Computed values

r²SCAN+SOC run on TaGeSb(100) surface [P4/nmm, no. 129], 9.3 Å thick layer (remark: doubtful: it includes the strain energy of another functional's geometry) finished: surface energy per unit area = 1.5 J/m2
DFT (r2SCAN) run on Ga2GeO5 [Pnnm, no. 58], niobium replacing germanium, site fraction 1/4 finished: unit-cell parameter a = 8.132 Å, lattice constant b = 8.437 Å, unit-cell edge length c = 5.880 Å, average nearest-neighbor distance at the 4-coordinate dopant site = 1.922 Å, volumetric strain based on volume per atom = 2.620 %
DFT (r2SCAN) run on NbCoSi [F-43m] finished: conduction-band effective mass = 0.23 m_e
HISS run on Co3CuAu5In6 [Cm], close pair (remark: doubtful) finished: total spin magnetic moment of the cell = 11.86 μB
MACE-MPA-0 (machine-learned potential) run on Cs3Bi3S3Te2Se [Cm, no. 8] finished: bulk modulus = 29 GPa
hybrid DFT (HSE06) run on gadolinium digermanate [C2/m, no. 12] finished: total magnetic moment per atom = 1.3 μ_B/atom
DFT (r2SCAN) run on TiSi4C5 [Cm, no. 8], phosphorus replacing carbon (site 3 of 5), 4% P-doped finished: unit-cell parameter a = 10.49 Å, lattice constant b = 3.139 Å, unit-cell edge length c = 7.769 Å, average nearest-neighbor distance at the 4-coordinate dopant site = 2.188 Å, volumetric strain based on volume per atom = 2.219 %
PET-MAD-S 1.6 (machine-learned potential) run on dichromium boride [I4/mcm, no. 140], carbon replacing boron, site fraction 1/8 finished: substitution energy = 1.1 eV
optB88-vdW run on PtAg3(311) surface [Pm-3m, no. 221], 7.3 Å thick layer finished: density of electronic states g(E) within roughly 0.2 eV on either side of the Fermi level = 0.328 states/eV per atom
MACE-MPA-0 (machine-learned potential) run on Mg5MnS6 [C2/m, no. 12], neutral magnesium vacancy (site 2 of 3), 36-atom supercell, elemental reference states finished: formation enthalpy = 2.7 eV
r²SCAN+D3(BJ) run on SnS2 [C2/m], Te substituting for S, 1 in 24 finished: substitution energy = 0.6 eV
DFT (PBEsol) run on strontium monoxide [P4_2/mnm, no. 136] (remark: doubtful: two programs disagree under PBEsol) finished: volume per atom = 22 Å3/atom [experiment: SrO (Fm-3m): volume = 17.19 Å³/atom (298 K, diffraction)]
DFT (PBEsol) run on ordered BaSrHf0.5Ti0.5S4 [Amm2, no. 38] finished: formation energy = -1.9 eV atom⁻¹
DFT (r2SCAN) run on caesium peroxide(110) surface [Cmce, no. 64], 10.6 Å thick layer finished: surface energy per unit area = 0.2 J/m2
DFT (PBEsol) run on TaW4Al6 [Amm2] finished: calculated bandgap energy = 0.0 eV
DFT (r2SCAN) run on Zn3Mo2O9 [P2_1/m, no. 11], hafnium replacing molybdenum (site 2 of 2), site fraction 1/4 (remark: doubtful) finished: substitution energy = 1.3 eV
hybrid DFT (HSE06) run on Mn3GeC [I4/mcm, no. 140] (remark: doubtful) finished: total magnetic moment per atom = 2.4 μ_B/atom
PET-MAD-S 1.6 (machine-learned potential) run on Hf3NbAl2 [P-3m1, no. 164] finished: C44 = 49.04 GPa, Poisson's ratio νH in the Hill approximation = 0.294, longitudinal sound speed in the polycrystalline material = 4.433 km/s, S-wave velocity of the polycrystalline material = 2.395 km/s, Debye temperature from elastic wave velocities = 298.1 K
DFT-LDA run on SrNi2Si2(101) surface [I4/mmm, no. 139], 11.2 Å thick layer finished: E_vac − EF = 4.3 eV
DFT-LDA run on KZrF5(001) surface [Immm, no. 71], 13.7 Å thick layer finished: E_vac − E_VBM = 9.2 eV
DFT (PBEsol) run on RuCoNi2(11-20) surface [P-6m2, no. 187], 3.8 Å thick layer finished: density of electronic states g(E) within roughly 0.2 eV on either side of the Fermi level = 1.732 states/eV per atom, spin polarisation in the vicinity of the Fermi level = -50.21 %, largest atomic spin magnetic moment = 1.931 μB
DFT (r2SCAN) run on HfPd5Si [Cmmm, no. 65] finished: volume per atom = 16 Å3/atom
hybrid DFT (HSE06) run on ScAgTiSe4 [Imma, no. 74] finished: calculated bandgap energy = 0.4 eV
DFT (PBEsol) run on CaCo2BP(100) surface [I4mm, no. 107], 3.6 Å thick layer finished: calculated bandgap energy = 0.0 eV
r²SCAN+rVV10 run on ferberite (ferrous tungstate) [P2/c, no. 13], (001) surface plane, 7.4 Å thick layer finished: largest atomic spin magnetic moment = 3.533 μB
DFT (PBEsol) run on YbAs [Fm-3m], Ti substituting for Yb, 1 in 16 finished: density of electronic states g(E) within roughly 0.4 eV on either side of the Fermi level = 4.963 states/eV per atom
DFT (PBEsol) run on RhCo4 [R-3m, no. 166] finished: unit-cell parameter a = 2.533 Å, unit-cell edge length c = 30.41 Å, calculated density = 9.987 g/cm^3, avg. NN distance rNN = 2.451 Å, shortest nearest-neighbor distance = 2.430 Å
hybrid DFT (HSE06) run on CsRbTeF6 [P3, no. 143], neutral fluorine vacancy (2-fold site), simulation box of 27 atoms finished: average outward displacement of the defect's nearest neighbors = -0.185 Å, greatest distance moved by any host atom = 1.775 Å
r²SCAN+rVV10 run on ZrReS4 [C2/m, no. 12] finished: formation energy = -1.1 eV atom⁻¹
HSE12 run on TaMn2Si [Fm-3m, no. 225], germanium replacing silicon, site fraction 1/8 (remark: doubtful: the cells may be in different spin or electronic states, so their differences needn't come from the stated change) finished: density of electronic states g(E) within roughly 0.4 eV on either side of the Fermi level = 0.147 states/eV per atom, largest atomic spin magnetic moment = 0.755 μB
DFT (PBEsol) run on Pd2AgCuIn(11-20) surface [R3m, no. 160], 4.3 Å thick layer finished: calculated bandgap energy = 0.0 eV
DFT (r2SCAN) run on LiAgCl2 [P-4m2, no. 115], tellurium replacing chlorine, site fraction 1/16 finished: total spin magnetic moment of the cell = 1 μB, largest atomic spin magnetic moment = 0.388 μB